First-principles data

PBEsol run on calcite-type indium(III) borate, (0001)-plane biaxial strain: -1% (remark: without LO-TO splitting) finished: top zone-centre optical mode = 1237 cm^-1
PBEsol run on cubic lanthanum dihydride (remark: without LO-TO splitting) finished: top zone-centre optical mode = 962 cm^-1
PBE run on monoclinic BaPI (Cc), under biaxial strain of +2.4% in the (010) plane, other dimensions fixed (remark: without LO-TO splitting) finished: top zone-centre optical mode = 196 cm^-1
PBEsol run on hexagonal InSn (P6₃/mmc), under biaxial strain of +1% in the (112̄0) plane, other dimensions fixed (remark: without LO-TO splitting) finished: top zone-centre optical mode = 122 cm^-1
LDA run on Nb2WMo (P2/m) (remark: without LO-TO splitting) finished: top zone-centre optical mode = 268 cm^-1
MACE-MPA-0 (machine-learned potential) run on orthorhombic NbWTaSi₆ (Fmm2) (remark: without LO-TO splitting) finished: top zone-centre optical mode = 385 cm^-1
optB88-vdW run on trigonal niobium(IV) sulfide (P3̄m1), (0001)-plane biaxial strain: +1% (remark: without LO-TO splitting) finished: top zone-centre optical mode = 374 cm^-1 [measured: unstrained NbS2 (3-layer polytype, R3m): highest zone-centre phonon 450 cm⁻¹ (Raman spectroscopy)]
PET-OMAD-S (machine-learned potential) run on hexagonal elemental sodium (P6₃/mmc) (remark: without LO-TO splitting) finished: top zone-centre optical mode = 135 cm^-1
PBEsol+D3 run on gallium monoselenide, 2D slab, +1.5% equibiaxial in-plane strain (remark: without LO-TO splitting) finished: top zone-centre optical mode = 313 cm^-1
GFN1-xTB (tight binding) run on wurtzite gallium mononitride (P6₃mc) (remark: without LO-TO splitting) finished: top zone-centre optical mode = 461 cm^-1 [measured: highest zone-centre phonon 692 cm⁻¹ (300 K, inelastic x-ray scattering)]
PBEsol run on rhombohedral Y₂ScInN₄ (R3m), under biaxial strain of -4.5% in the (0001) plane, other dimensions fixed (remark: without LO-TO splitting) finished: top zone-centre optical mode = 654 cm^-1
PET-OMat-S (machine-learned potential) run on cubic perovskite CaMoO₃ (Pm3̄m) (remark: without LO-TO splitting) finished: top zone-centre optical mode = 623 cm^-1
MACE-MPA-0 (machine-learned potential) run on monoclinic ScAl₃O₆ (Cm) (remark: without LO-TO splitting) finished: top zone-centre optical mode = 792 cm^-1
PBE run on hexagonal NbAl₅ (P6₃22) (remark: without LO-TO splitting) finished: top zone-centre optical mode = 359 cm^-1
EAM (force field) run on tetragonal Mg₆AuAg (P4/mmm) (remark: without LO-TO splitting) finished: top zone-centre optical mode = 293 cm^-1
PBE run on rhombohedral HfSiC₂ (R3m), with the lattice vectors of TiSiC₂ (remark: without LO-TO splitting) finished: top zone-centre optical mode = 891 cm^-1
PBEsol run on Li2HgSn (F-43m) (remark: without LO-TO splitting) finished: top zone-centre optical mode = 286 cm^-1
PET-OMAD-S (machine-learned potential) run on rhombohedral Mg₃Cd₄S₂Se₅ (R3m) (remark: without LO-TO splitting) finished: top zone-centre optical mode = 352 cm^-1
MACE-MPA-0+D3(BJ) (machine-learned potential) run on orthorhombic SrHgPBr (Pmm2) (remark: without LO-TO splitting) finished: top zone-centre optical mode = 315 cm^-1
PET-OMAD-S (machine-learned potential) run on tetragonal KLiH₂S₂ (P4̄m2) (remark: without LO-TO splitting) finished: top zone-centre optical mode = 2536 cm^-1
PBEsol run on rhombohedral Sc₂InAlO₆ (R3) (remark: without LO-TO splitting) finished: top zone-centre optical mode = 644 cm^-1
r²SCAN run on rhombohedral Ba₂LaSbO₆ (R3̄), (0001)-plane biaxial strain: -2% (remark: without LO-TO splitting) finished: top zone-centre optical mode = 745 cm^-1
PBEsol run on ZrGeO4 (P4/nbm) (remark: without LO-TO splitting) finished: top zone-centre optical mode = 779 cm^-1 [measured: ZrGeO4 (I41/a): highest zone-centre phonon 802 cm⁻¹ (powder, Raman spectroscopy)]
r²SCAN run on 2H-SiC (P63mc) (remark: without LO-TO splitting) finished: top zone-centre optical mode = 847 cm^-1 [measured: SiC (3C (zinc blende), F-43m): highest zone-centre phonon 797.5 cm⁻¹ (292 K, FTIR reflectance)]
PBE run on rock-salt titanium(III) nitride (remark: without LO-TO splitting) finished: top zone-centre optical mode = 507 cm^-1
PBEsol run on chalcopyrite cadmium tin diarsenide (remark: without LO-TO splitting) finished: top zone-centre optical mode = 223 cm^-1
PET-OMat-S (machine-learned potential) run on tetragonal PbGe₃ (P4̄m2) (remark: without LO-TO splitting) finished: top zone-centre optical mode = 231 cm^-1
PBE run on delafossite copper indium oxide (R3̄m), uniaxial [0001] strain of -1% (remark: without LO-TO splitting) finished: top zone-centre optical mode = 637 cm^-1 [measured: unstrained CuInO2 (3-layer polytype, R-3m): highest zone-centre phonon 678 cm⁻¹ (powder, Raman)]
PBE+D3(BJ) run on tetragonal lutetium oxide iodide (P4/nmm), (001)-plane biaxial strain: -2% (remark: without LO-TO splitting) finished: top zone-centre optical mode = 564 cm^-1
CHGNet 0.3.0 (machine-learned potential) run on marcasite ruthenium diphosphide, (100)-plane biaxial strain: +3% (remark: doubtful: it relaxed to a cell whose proportions differ from the given one's by over 8%; without LO-TO splitting) finished: top zone-centre optical mode = 273 cm^-1
PBE run on hexagonal titanium(IV) oxide (P6₂22) (remark: without LO-TO splitting) finished: top zone-centre optical mode = 953 cm^-1 [measured: TiO2 (rutile, P42/mnm): highest zone-centre phonon 826 cm⁻¹ (Raman)]
revPBE run on hexagonal close-packed elemental ruthenium (remark: without LO-TO splitting) finished: top zone-centre optical mode = 246 cm^-1